[PBE] Cl6K2Mn (Fm-3m): volume = 27 Å³/atom; vs experiment: volume 24.92 Å³/atom (diffraction)